Simulation summary

compound, space group, theory, volume per atom [A^3/atom], observed
La2NSb, P4/nmm, r²SCAN+rVV10, 26.8, -
Ba3O4Sr, Pm-3m, r2SCAN, 20.4, -
Sr2FeUO6, P21/c, r²SCAN+U, 13.8, -
CaCoB, P4/nmm, r²SCAN+rVV10, 16.9, -
Ba2O9Ta3, P-3m1, r2SCAN, 14.0, -
Ba2O6TeZn, Fm-3m, r2SCAN, 13.5, -
Bi2O11Te4, C2/c, r²SCANh, 15.6, Bi2O11Te4 (P21/c): volume = 15.40 Å³/atom (diffraction)
Na5Pb, C2/m, r2SCAN, 31.4, -
half-Heusler GaLiSi, -, r2SCAN, 16.5, volume = 18.83 Å³/atom (diffraction)
CrW7, R-3m, r2SCAN, 15.4, -
NdPtGa3, I-4m2, r2SCAN, 18.9, -
Ba2N2Ni3, Aea2, PBEsol, 18.8, -
Pb4SnTl4, I4/mmm, r²SCAN+rVV10, 29.7, -
AlCuPt2, P4/mmm, r2SCAN, 13.8, -
BaHSbZn, P4/nmm, r²SCAN+rVV10, 23.3, -
1T-SiTe2, -, r²SCAN+D4, 28.1, -